compound, space group, observed, method, result
Bi₂HgSr₂, Cmc2₁, -, r2SCAN+rVV10, ΔEf -0.84 eV atom⁻¹
AgRaS₃Y, C2/m, -, r2SCAN+rVV10, E_hull 19 meV/atom; atomisation energy per atom 4.92 eV atom⁻¹; mass per unit volume 5.68 g/cm^3; formation energy E_f calculated with spin–orbit coupling (SOC) -1.849 eV atom⁻¹
C₁₄H₁₈ClNO₃, P1̄, -, r2SCAN+rVV10, energy spacing of the two uppermost valence bands 0.05 eV
Rh3Se4, P-1, -, DFT-r2SCAN, Rh–Se nearest-neighbor distance 2.42 angstrom
Al₂Cu₂Hf₂NiPt, P4̄m2, -, DFT-r2SCAN, orbital-resolved DOS at EF for Hf 5d (eV⁻¹ per Hf atom) 0.62; orbital-resolved DOS at EF for Ni 3d (eV⁻¹ per Ni atom) 0.36; orbital-resolved DOS at EF for Pt 5d (eV⁻¹ per Pt atom) 0.22; orbital-resolved DOS at EF for Cu 3d (eV⁻¹ per Cu atom) 0.14; orbital-resolved DOS at EF for Al 3p (eV⁻¹ per Al atom) 0.25
Cl₆NaNiTl, P3̄1c, -, r2SCAN+U+rVV10, mean atoms-in-molecules (AIM) basin volume for Na 9.3 Å³; mean atoms-in-molecules (AIM) basin volume for Tl 17.6 Å³; mean atoms-in-molecules (AIM) basin volume for Ni 10.1 Å³; mean atoms-in-molecules (AIM) basin volume for Cl 29.4 Å³
In₆La₅Sc, Immm, -, DFT-r2SCAN, reflectivity for light of wavelength 450 nm 57 %; reflectivity for light of wavelength 550 nm 61 %; reflectivity for light of wavelength 633 nm 58 %; reflectivity for light of wavelength 650 nm 58 %
Sc₂Zn₆Zr, P6/mmm, -, DFT-r2SCAN, orbital-resolved DOS at EF for Sc 3d (eV⁻¹ per Sc atom) 1.11; orbital-resolved DOS at EF for Zr 4d (eV⁻¹ per Zr atom) 1.20; orbital-resolved DOS at EF for Zn 3d (eV⁻¹ per Zn atom) 0.016
Au₃HfPd₄, P4/mmm, -, DFT-r2SCAN, L* value 84; CIELAB red-green coordinate a* -1; color parameter b* -1; CIELAB chroma 1
Ir₂NiRh₆, P1̄, -, DFT-r2SCAN, m(Ni) 0.86 μ_B; m(Ir) 0.10 μ_B
Ge₂Pd₄Sr₃, C2/m, -, DFT-r2SCAN, volume-specific absorption cross-section σ_abs/V of a small sphere in H₂O (400–700 nm) 26 μm²/μm³; volume-specific absorption cross-section σ_abs/V of a small sphere in H₂O (700–1350 nm) 7.0 μm²/μm³
alpha-cobalt metavanadate, -, CoV2O6 (C2): volume 11.12 Å³/atom (diffraction), r2SCAN+U, mean atomic volume 11.2 Å^3/atom
BiRhSc₄, P2₁/m, -, DFT-r2SCAN, DOS at the Fermi level 0.65 per eV per atom
LaBeGe2, Cmcm, -, DFT-r2SCAN, orbital-resolved DOS at EF for La 5d (eV⁻¹ per La atom) 0.39; orbital-resolved DOS at EF for La 4f (eV⁻¹ per La atom) 0.12; orbital-resolved DOS at EF for Ge 4s (eV⁻¹ per Ge atom) 0.059; orbital-resolved DOS at EF for Ge 4p (eV⁻¹ per Ge atom) 0.20
Al₇Au₃Nd, R3̄c, -, DFT-r2SCAN, "ε″ (interband, 0.5 eV) 22; ε″ (interband, 0.75 eV) 19; ε″ (interband, 1 eV) 28; ε″ (interband, 1.25 eV) 31; ε″ (interband, 1.5 eV) 29; ε″ (interband, 2 eV) 31"
CrCuGaO₄, P4₁22, -, r2SCAN+U, E_hull 44 meV/atom; mass per unit volume 5.80 g/cm^3
ordered Ga₀.₇₅Al₀.₂₅N, P4̄3m, "Ga0.75Al0.25N (alloy, P63mc): band gap 3.95 eV (film, 106 nm, 300 K, spectroscopic ellipsometry)", DFT-HSE06, computed band gap Eg 3.63 eV
HgI₃Ti, P6̄c2, -, r2SCAN+U+rVV10, Ti–I nearest-neighbor distance 2.82 angstrom; closest Hg–Hg contact distance 3.34 angstrom
SrCa12Zn6, Im-3, -, DFT-r2SCAN, "ε″ (interband, 0.5 eV) 106; ε″ (interband, 0.75 eV) 51; ε″ (interband, 1 eV) 30; ε″ (interband, 1.25 eV) 17; ε″ (interband, 1.5 eV) 11; ε″ (interband, 2 eV) 5.8"
silver indium selenide, P3m1, -, r2SCAN+rVV10, fraction of incident sunlight absorbed by an opaque specimen 77 %; VLT (10 nm film) 69 %; hyperbolic spectral bandwidth Δ(ħω) 0.03 eV; average interband ε₂ between 800 and 2500 nm 1.8
Al₂B₂₈Y, P1, -, r2SCAN shifted to the HSE06 gap, RI (long-wavelength limit) 3.81; high-frequency dielectric constant 14.6; refractive index at a wavelength of 589 nm 3.19; birefringence Δn at long wavelengths 0.743; Δn(589 nm) 0.490; direct optical absorption onset E_onset at 1 μm⁻¹ 0.54 eV
Mg2PdGa8, P4/mmm, -, DFT-r2SCAN, ΔEf -0.14 eV atom⁻¹
CuPu₃S₆, Cmc2₁, -, DFT-r2SCAN, saturation magnetisation μ_0M_s 0.67 T; Fermi-level spin polarization 100 %
Ba₃LaO₄, C2/m, -, DFT-r2SCAN, shear modulus 43.0 GPa; tensile modulus 110 GPa; Poisson's coefficient ν 0.28; mass per unit volume 6.40 g/cm^3; B 83.4 GPa; universal anisotropy 0.04
AsBiFeO₅, P1̄, -, r2SCAN+U, elastic stiffness constant C11 123 GPa; elastic stiffness constant C12 43.4 GPa; elastic stiffness constant C13 46.3 GPa; elastic stiffness constant C22 123 GPa; elastic stiffness constant C23 44.2 GPa; elastic stiffness constant C33 127 GPa
lanthanum calcium oxyborate, Cm, -, DFT-r2SCAN, mean atoms-in-molecules (AIM) basin volume for Ca 12.0 Å³; mean atoms-in-molecules (AIM) basin volume for La 18.5 Å³; mean atoms-in-molecules (AIM) basin volume for B 1.6 Å³; mean atoms-in-molecules (AIM) basin volume for O 16.1 Å³
(H3O)FeMo2O8·2H2O, P1, -, DFT-HSE06, computed band gap Eg 3.92 eV
BrGaP, R3̄m, -, DFT-HSE06, computed band gap Eg 1.52 eV
Cu₂NpS₅Sr₂, C2/m, -, DFT-HSE06, computed band gap Eg 1.64 eV
potassium tetrafluoroaluminate, P4/mmm, -, DFT-r2SCAN, Pugh's ratio B/G 3.06; longitudinal wave speed cL 5.73 km s⁻¹; transverse sound velocity 2.74 km s⁻¹; average sound velocity 3.08 km s⁻¹; ΘD 385 K; theoretical minimum κL 1.1 W m⁻¹ K⁻¹
InZrF5, C2/c, -, DFT-r2SCAN, Zr–F nearest-neighbor distance 1.98 angstrom; In–F nearest-neighbor distance 2.48 angstrom
Ca2MgCu2, C2/c, -, DFT-r2SCAN, shear modulus 18.8 GPa; tensile modulus 49.0 GPa; Poisson's coefficient ν 0.30; mass per unit volume 3.33 g/cm^3; B 41.2 GPa; universal anisotropy 0.40